{"formula": "AgCo3In2Sn2", "sg": "R3m, #160", "xc": "PET-OMat-S (machine-learned potential)", "VRH shear modulus G [GPa]": 18.21, "Hill-averaged Young's modulus [GPa]": 50.19, "elastic stiffness coefficient c11 [GPa]": 156.6, "elastic stiffness coefficient c12 [GPa]": 77.70, "elastic stiffness coefficient c13 [GPa]": 58.20, "elastic stiffness coefficient c33 [GPa]": 53.96}
{"formula": "B2Ni3", "sg": "Immm, #71", "case": "-2% uniaxial strain along [001]", "xc": "PBEsol", "volume [Å³/atom]": 8}
{"formula": "bismuth sulfide", "sg": "P21/m, #11", "case": "on the lattice of Bi2Se3", "xc": "PBEsol", "remark": "doubtful", "conduction-band effective mass [m0]": 0.31, "expt.": "Bi2S3 (Pnma): electron mass = 0.76 m_e (polycrystal, 3.4e+19 carriers per cm³, 295 K)"}
{"formula": "C3SiTi8", "sg": "R-3m, #166", "xc": "vdW-DF-cx", "remark": "doubtful: it includes the strain energy of another functional's geometry", "formation enthalpy [eV atom⁻¹]": -0.5}
{"formula": "LuNa2ScTe4", "sg": "P2/m, #10", "xc": "r2SCAN", "remark": "doubtful", "conduction-band effective mass [m0]": 0.59}
{"formula": "kesterite-type CZTS", "xc": "BEEF-vdW", "volume [Å³/atom]": 21, "expt.": "volume = 20.02 Å³/atom (293 K, diffraction)"}
{"formula": "TiVCN", "sg": "R3m", "xc": "r2SCAN", "computed VBM–CBM gap [eV]": 0.0}
{"formula": "HfNi4Si4Ti2Zr", "sg": "Cm, #8", "case": "+0.8% uniaxial strain along [100]", "xc": "r2SCAN", "unit-cell edge length a [angstrom]": 7.102, "lattice parameter b [angstrom]": 7.212, "cell parameter along the c axis [angstrom]": 7.067, "density ρ [g/cc]": 6.756, "⟨dNN⟩ [angstrom]": 2.481, "shortest center-to-vertex distance in the Zr coordination polyhedron [angstrom]": 2.701}
{"formula": "AuInNi", "sg": "Imma, #74", "case": "+0.8% uniaxial strain along [010]", "xc": "SevenNet-0 (machine-learned potential)", "remark": "doubtful: it relaxed to a cell whose proportions differ from the given one's by over 8%", "volume [Å³/atom]": 18}
{"formula": "S3SeWZr", "sg": "Pm, #6", "case": "+4.5% uniaxial strain along [001]", "xc": "rev-vdW-DF2", "density of electronic states g(E) within roughly 0.2 eV on either side of the Fermi level [states/eV per atom]": 0.618, "ΔE vs. the undeformed cell [meV per atom]": 16.41, "uniaxial stress (+ tensile, − compressive) [GPa]": 5.631}
{"formula": "Bi2GaIn3P2", "sg": "Amm2, #38", "case": "on the lattice of In3GaP2Sb2", "xc": "r2SCAN+D4", "density of electronic states g(E) within roughly 0.2 eV on either side of the Fermi level [states/eV per atom]": 0.042}
{"formula": "lanthanum disilicate", "sg": "Fd-3m, #227", "xc": "MACE-MPA-0 (machine-learned potential)", "remark": "without LO-TO splitting", "top zone-centre optical mode [cm-1]": 679}